Computed values

At the DFT-PBEsol level, the (10-11) surface of ilmenite-type NaNbO3 (17.7 Å thin film) shows a valence band maximum below the vacuum level of 6.54 eV. At the DFT (LDA) level, the (11-20) surface of trigonal InGaNAs (P3m1) (7.6 Å thin film) shows a valence band maximum below the vacuum level of 5.35 eV. According to HSEsol, the (100) surface of stishovite (SiO2) (P42/mnm) (6.3 Å thin film) has a valence band maximum below the vacuum level of 10.09 eV. In the lab, SiO2 (amorphous) shows an ionisation energy of 9.4 eV. According to DFT-PBEsol, the (11-20) surface of In2AlSb3 (P3m1) (6.8 Å film) has a valence band maximum below the vacuum level of 4.74 eV. According to PBE+D3, the (100) surface of tetragonal In2GaP3 (I-4m2) (6.1 Å thin film) has a valence band maximum below the vacuum level of 5.12 eV. According to DFT-PBE, the (010) surface of Ta2O5 (Cmmm) (19.5 Å film) has a valence band maximum below the vacuum level of 5.58 eV. At the PBE+D3(BJ) level, an ultrathin sheet of monoclinic HfS3 (P21/m) (2-layer) shows a valence band maximum below the vacuum level of 5.89 eV. According to rev-vdW-DF2, the (100) surface of tetragonal Ag2HgSiTe4 (I-42m) (6.3 Å thin film) has a valence band maximum below the vacuum level of 5.11 eV. According to HSE06@PBE, the (11-20) surface of trigonal ordered In0.5Ga0.5P (P3m1) (6.0 Å thin film) has a valence band maximum below the vacuum level of 5.95 eV. At the revPBE level, a sheet of As3SbSe3Te3 (remark: doubtful) shows a valence band maximum below the vacuum level of 5.24 eV. According to revPBE, the (11-20) surface of rhombohedral Hg2PBr (R3m) (4.3 Å thin film) has a valence band maximum below the vacuum level of 5.52 eV. At the DFT-PBE level, the (100) surface of tetragonal Y2ScInN4 (I-4m2) (4.8 Å thin film) shows a valence band maximum below the vacuum level of 3.44 eV. According to DFT-PBEsol, the (100) surface of MgBi2O6 (P42/mnm) (9.7 Å film) has a valence band maximum below the vacuum level of 7.79 eV. According to PBE+D3(BJ), an ultrathin sheet of monoclinic As2Se3 (C2/m) (1-layer) has a valence band maximum below the vacuum level of 5.11 eV. According to PBE+D3(BJ), an ultrathin sheet of SnGeS2Se2 has a valence band maximum below the vacuum level of 5.78 eV. At the PBEsol+D3(BJ) level, the (10-10) surface of wurtzite CdSe (P63mc) (11.2 Å film) shows a valence band maximum below the vacuum level of 5.68 eV. Measurements on CdSe (P63mc) find an ionisation energy of 6.62 eV (photoemission). At the DFT-PBE level, the (11-20) surface of hexagonal CsVBr3 (P63/mmc) (11.2 Å thin film) (remark: not the ground state) shows a valence band maximum below the vacuum level of 2.93 eV. According to DFT-PBEsol, a (001) film of MgS (about 10 Å thick, with Ca for the outermost Mg) has a valence band maximum below the vacuum level of 4.53 eV. At the DFT-PBEsol level, the (010) surface of yellow-phase RbPbI3 (7.1 Å thin film) shows a valence band maximum below the vacuum level of 6.21 eV. At the DFT-PBEsol level, the (110) surface of 3C-SiC (6.2 Å thick hydrogen-passivated film) shows a valence band maximum below the vacuum level of 5.16 eV. At the DFT-PBEsol level, the (10-11) surface of BeF2 (P6222) (6.6 Å film) shows a valence band maximum below the vacuum level of 9.38 eV. At the HSE06@PBE level, the (110) surface of B2 CsCl (23.0 Å thin film) shows a valence band maximum below the vacuum level of 6.44 eV. When CsCl (Pm-3m) is measured, the ionisation energy is 7.71 eV (photoelectric threshold). According to r²SCAN+rVV10, the (110) surface of zinc-blende AlAs (F-43m) (16.2 Å film) has a valence band maximum below the vacuum level of 5.63 eV. In the lab, AlAs (F-43m) shows an ionisation energy of 6 eV. At the DFT-r2SCAN level, the (11-20) surface of rhombohedral HgZnSSe (R3m) (4.1 Å thin film) shows a valence band maximum below the vacuum level of 5.90 eV. At the DFT-r2SCAN level, a sheet of MgH2O2 shows a valence band maximum below the vacuum level of 4.76 eV. At the WC level, an ultrathin sheet of Bi2Sb2SeS3Te2 (remark: doubtful) shows a valence band maximum below the vacuum level of 5.67 eV. According to DFT (LDA), a sheet of InGaSe2 (P-3m1) (4 layers) has a valence band maximum below the vacuum level of 5.49 eV. At the DFT-PBEsol level, the (100) surface of orthorhombic ZnSiN2 (Pna21) (13.1 Å film) shows a valence band maximum below the vacuum level of 5.61 eV. According to DFT-r2SCAN, the (110) surface of Cs2Ga2Br3Cl3 (Fmm2) (7.5 Å film) has a valence band maximum below the vacuum level of 5.91 eV. According to r²SCAN+D4, the (001) surface of AgP2 (P21/c) (7.2 Å film) has a valence band maximum below the vacuum level of 5.09 eV. According to DFT-PBE, an ultrathin sheet of BiSb3Se2Te4 has a valence band maximum below the vacuum level of 5.10 eV. According to PBE+D3, an ultrathin sheet of trigonal ordered GaTe0.5Se0.5 (P-3m1) (2-layer) has a valence band maximum below the vacuum level of 5.33 eV.